fcc Ag, -1% biaxial strain in the (001) plane
functional: PBEsol
calculated band gap Eg: 0.0 eV
experiment: unstrained Ag (Fm-3m): band gap = 0 eV (a metal, no gap)

In3GaP4 (P-4m2)
functional: SCAN
calculated band gap Eg: 1.1 eV
experiment: In0.75Ga0.25P (P63mc): band gap = 1.6 eV (nanostructure, 10 K, photoluminescence assigned to band-to-band emission)

WSiAs (P4/nmm, #129)
functional: r2SCAN
calculated band gap Eg: 0.0 eV

RuIr (P4/mmm, #123), on the lattice of NbIr
functional: PBE
calculated band gap Eg: 0.0 eV

zinc blende InP, +2.4% uniaxial strain along [110], other dimensions held
functional: HSE06@PBE
calculated band gap Eg: 1.1 eV
experiment: unstrained InP (F-43m): band gap = 1.34 eV (298 K)

fluorite CdF2
functional: HSE06
calculated band gap Eg: 5.2 eV
experiment: band gap = 8.0 eV (approximate value)

rock salt KBr
functional: PBE0@PBE
calculated band gap Eg: 6.4 eV
experiment: band gap = 7.4 eV

GeSi3 (P-4m2, #115), -2.4% biaxial strain in the (001) plane
functional: HSE06
calculated band gap Eg: 0.8 eV

B4 ZnO, +3.6% biaxial strain in the (0001) plane
functional: PBEsol
calculated band gap Eg: 0.8 eV
experiment: unstrained ZnO (adamantine, P63mc): band gap = 3.3 eV (300 K)

anatase TiO2 (I41/amd), at 5 GPa
functional: GW (G₀W₀@PBE)
calculated band gap Eg: 3.6 eV
experiment: TiO2 (anatase, I41/amd) at ambient pressure: band gap = 3.23 eV

Li2RhIn (F-43m, #216)
functional: vdW-DF-cx
calculated band gap Eg: 0.0 eV

BaMg2Sb2 (P-3m1, #164), at 4.5 GPa
functional: GW (G₀W₀@PBE)
calculated band gap Eg: 1.2 eV

zinc blende BeS (F-43m, #216), +1.6% uniaxial strain along [111]
functional: HSE06
calculated band gap Eg: 4.1 eV
experiment: unstrained BeS (F-43m): band gap = 5.5 eV

SrAuSb (P63/mmc, #194), on the lattice of BaAuSb
functional: LDA
calculated band gap Eg: 0.0 eV

perovskite KTaO3
functional: PBE
calculated band gap Eg: 2.1 eV
experiment: band gap = 3.6 eV (n-type)

CdCN2 (R-3m, #166)
functional: GW (G₀W₀@PBEsol)
calculated band gap Eg: 3.7 eV

MgHgS2 (P-4m2, #115), -2% biaxial strain in the (001) plane
functional: HSE06@PBE
calculated band gap Eg: 2.1 eV

AlBNP (P3m1), +1.6% biaxial strain in the (0001) plane
functional: HSE06@PBE
calculated band gap Eg: 2.1 eV

Ba3SrO4 (Pm-3m, #221)
functional: PBEsol
calculated band gap Eg: 1.9 eV

AgCu2Sn (P-6m2, #187)
functional: r2SCAN+D3(BJ)-ATM
calculated band gap Eg: 0.0 eV

CaBr2 (Fm-3m, #225)
functional: HSE06@PBE
calculated band gap Eg: 5.1 eV

211 MAX phase V2AlC, at 12 GPa
functional: PBEsol
calculated band gap Eg: 0.0 eV
experiment: V2AlC (MAX phase, P63/mmc) at ambient pressure: band gap = 0 eV (a metal, no gap)

hexagonal diamond Si (P63/mmc), at 4 GPa
functional: WC
calculated band gap Eg: 0.3 eV
experiment: Si (4-layer polytype, P63/mmc) at ambient pressure: band gap = 1.2 eV (optical transmission)

KCaF3 (Pm-3m)
functional: GW (G₀W₀@PBE)
calculated band gap Eg: 9.9 eV
experiment: KCaF3 (Pnma): band gap = 10.86 eV

TiSi (Fm-3m, #225)
functional: PBEsol
calculated band gap Eg: 0.0 eV
experiment: TiSi (Pnma): band gap = 0 eV (metallic, no gap)

ceria (CeO2) (Fm-3m)
functional: r2SCAN
calculated band gap Eg: 2.2 eV
experiment: band gap = 3.23 eV (fluorite, diffuse reflectance)

GaAlN2 (P3m1), +2% biaxial strain in the (11-20) plane
functional: HSE06@PBE
calculated band gap Eg: 3.8 eV

Na3As-type Li3P
functional: RPBE
calculated band gap Eg: 0.8 eV

Ga2PAs (P3m1, #156)
functional: PBE
calculated band gap Eg: 0.7 eV
experiment: Ga2PAs (alloy, F-43m): band gap = 2.0 eV (300 K)

TaNbC2 (P-6m2)
functional: PBE
calculated band gap Eg: 0.0 eV

bcc Hf
functional: PBE
calculated band gap Eg: 0.0 eV
experiment: Hf (phase not stated): band gap = 0 eV (a metal, no gap)

rock salt ZrN (Fm-3m, #225), at 2.5 GPa
functional: PBEsol
calculated band gap Eg: 0.0 eV
experiment: ZrN (NaCl type, Fm-3m) at ambient pressure: band gap = 0 eV (a metal, no gap)